Computed values

At the GGA-PBEsol level, orthorhombic CoAg₂Cu (space group Pmm2, orthorhombic) (+1.5% isotropic strain within the (001) plane) (remark: doubtful) shows a mean Fermi velocity of 2.631 10⁵ m/s. According to vdW-DF-cx, rhombohedral ordered Mg₀.₅Hg₀.₅S (space group R3m, rhombohedral) (+3% equibiaxial strain in (0001), other strain components zero) (remark: without LO-TO splitting) has a highest zone-center phonon frequency of 309 cm-1. According to GGA-PBE, orthorhombic CsKPdBr₄ (space group Pmmm, orthorhombic) has a volume of 40.4 Å³/atom. According to MACE-MPA-0 (machine-learned potential), InB4AsSb4 (space group R3m) (remark: without LO-TO splitting) has a highest zone-center phonon frequency of 489 cm-1. According to PET-OMat-S (machine-learned potential), orthorhombic CoCu₃ (space group Pmm2, orthorhombic) has a shear modulus (Hill average) of 57.48 GPa, a Young's modulus (Hill average) of 153.4 GPa, a Poisson's ratio (Hill average) of 0.335, a longitudinal speed of sound in a polycrystal of 5.083 km/s, a transverse speed of sound in a polycrystal of 2.534 km/s and an elastic Debye temperature of 374.2 K. According to GGA-PBEsol, Ca4Mg7Zn (space group Amm2) (+2% biaxial strain in the (001) plane, other dimensions held) has a mean distance to the nearest neighbour of 3.167 Å, a shortest distance from Zn to its first shell of neighbours of 2.960 Å and a longest distance from Zn to its first shell of neighbours of 3.629 Å. At the LDA level, rhombohedral Y₂CdP₂Br₂ (space group R3m, rhombohedral) (+0.75% isotropic strain within the (0001) plane) shows a computed band gap of 0.27 eV. According to GGA-PBE, monoclinic NaCrWS₄ (space group P2/m, monoclinic) has a volume of 20.0 Å³/atom. At the SevenNet-l3i5 (machine-learned potential) level, cubic carbon (C) (space group Fd-3m, cubic) shows a shear modulus (Hill average) of 380.2 GPa, a Young's modulus (Hill average) of 890.7 GPa, an elastic constant C11 of 811.5 GPa, an elastic constant C12 of 271.4 GPa, an elastic constant C44 of 478.2 GPa and a Poisson's ratio (Hill average) of 0.171. Experiment gives it a shear modulus of 534.3 GPa (diamond, Brillouin scattering), a Young's modulus of 1000 GPa (diamond), a C11 of 1100 GPa (diamond, single crystal, accuracy about 10 per cent, diffuse X-ray scattering), a C12 of 125 GPa (cubic, single crystal), a C44 of 576 GPa (diamond, 300 K) and a Poisson's ratio of 0.07 (diamond, indenter). At the rev-vdW-DF2 level, rammelsbergite (nickel diarsenide) (+2.4% isotropic strain within the (001) plane) shows a volume of 17.2 Å³/atom. Experiment gives unstrained NiAs2 (Pnnm) a volume of 16.29 Å³/atom (diffraction). According to PET-OMat-S (machine-learned potential), hexagonal Na₂MgSn (space group P6₃/mmc, hexagonal) (remark: without LO-TO splitting) has a highest zone-center phonon frequency of 228 cm-1. At the GGA-PBEsol level, tetragonal InH₂F (space group P4/mmm, tetragonal) (-1.5% isotropic strain within the (001) plane) shows a lattice constant a of 3.709 Å, a lattice constant c of 4.308 Å, a density of 3.805 g/cm³, a mean distance to the nearest neighbour of 1.929 Å, a shortest distance from In to its first shell of neighbours of 1.855 Å and a longest distance from In to its first shell of neighbours of 1.855 Å. At the GGA-PBEsol level, rhombohedral FeIr (space group R-3m, rhombohedral) (+1.5% isotropic strain within the (0001) plane) shows a strain normal to the (0001) plane of -0.701 %. At the r²SCAN level, RuCo3PtSi10 (space group Cm) (at 12 GPa) shows a lattice constant a of 12.23 Å, a lattice constant b of 3.681 Å, a lattice constant c of 9.276 Å, a density of 6.557 g/cm³, a mean distance to the nearest neighbour of 2.248 Å and a mean distance from the Pt site to its 8 nearest neighbours of 2.489 Å. At the r²SCAN level, orthorhombic Ba₂LaCu₂TlO₇ (space group Pmm2, orthorhombic) shows a longest distance from Ba to its first shell of neighbours of 2.932 Å. According to SevenNet-l3i5 (machine-learned potential), cubic Ni₂ReSn (space group Fm-3m, cubic) (at the lattice parameters of Ni₂MnSn) has an elastic constant C11 of 235.3 GPa, an elastic constant C12 of 235.2 GPa and an elastic constant C44 of 76.10 GPa. According to MACE-MPA-0 (machine-learned potential), Na3Bi2PS6 (space group P-3m1) has a formation energy of -0.60 eV/atom. At the GGA-PBEsol level, rhombohedral Ru₂CoPdSi₈ (space group R3m, rhombohedral) (9 GPa) shows a lattice constant a of 3.719 Å, a lattice constant c of 41.24 Å, a density of 5.971 g/cm³, a mean distance to the nearest neighbour of 2.339 Å, a shortest distance from Si to its first shell of neighbours of 2.201 Å and a longest distance from Si to its first shell of neighbours of 2.680 Å. According to r²SCAN, monoclinic CsLi₃Fe₄F₁₂ (space group Pm, monoclinic) has a computed gap between filled and empty bands at the mesh's k-points, which can be wider than the band gap (0 if under 0.1 eV) of 1.25 eV. At the WC level, a sheet of ZrS2 (-0.75% uniaxial strain along a shortest lattice vector) (remark: without LO-TO splitting) shows a highest zone-center phonon frequency of 347 cm-1. According to GGA-PBEsol, trigonal Cd₆S₅Te (space group P3m1, trigonal) (-2.25% isotropic strain within the (0001) plane) has an energy relative to the unstrained cell of 8.559 meV/atom and a mean in-plane stress, positive in tension of -2.171 GPa. At the PBE+D3 level, monoclinic AgCuSnSe₃ (space group Cm, monoclinic) (+0.75% strain applied along the [100] axis) shows a density of states within about 0.2 eV of the Fermi level of 0.104 states/eV per atom, an energy relative to the unstrained cell of 0.264 meV/atom and a uniaxial stress, positive in tension of 0.453 GPa. According to SevenNet-0 (machine-learned potential), trigonal Ge₆Si₅C (space group P3m1, trigonal) (-2.4% isotropic strain within the (11-20) plane) has an energy relative to the unstrained cell of 9.382 meV/atom and a mean in-plane stress, positive in tension of -3.117 GPa. According to GGA-PBE, rhombohedral Zn₂HfSiO₆ (space group R3, rhombohedral) has a hole mass (harmonic mean over directions) of 1.323 m_e. According to GW (G0W0@PBE), VFeSb (space group F-43m) has a computed smallest direct gap of 0.964 eV. According to GGA-PBEsol, trigonal CdHgBe₂Se₄ (space group P3m1, trigonal) has a computed smallest direct gap of 0.485 eV. At the GFN1-xTB (tight binding) level, MoSSe (space group P-6m2) (+6.75% shear strain between [1-100] and [0001]) (remark: doubtful: it relaxed to a cell whose proportions differ from the given one's by over 8%) shows an energy relative to the unstrained cell of 1.227 meV/atom and a shear stress of 0.176 GPa. At the r2SCAN+rVV10 level, monoclinic Rb₄Pd₃Ni₃S₈ (space group C2, monoclinic) (-1% isotropic strain within the (001) plane) shows a volume of 22.6 Å³/atom. According to GGA-PBE, B2 lithium auride has a density of 11.12 g/cm³, a mean distance to the nearest neighbour of 2.704 Å, a lattice constant a of 3.123 Å and a mean distance from the Au site to its 8 nearest neighbours of 2.704 Å. According to Stillinger-Weber (force field), rhombohedral CdZn₄SSe₄ (space group R3m, rhombohedral) has a bulk modulus of 67 GPa. At the GGA-PBE level, TlBiS2 (space group R-3m) (-3.6% uniaxial strain along [11-20]) shows a computed band gap of 0.15 eV. In the lab, unstrained TlBiS2 (R-3m) shows a band gap of 0.4 eV. At the MACE-MPA-0 (machine-learned potential) level, orthorhombic SrAl₂HfO₆ (space group Imm2, orthorhombic) shows a lowest optical phonon at the zone centre (negative if imaginary) of -173.5 cm⁻¹.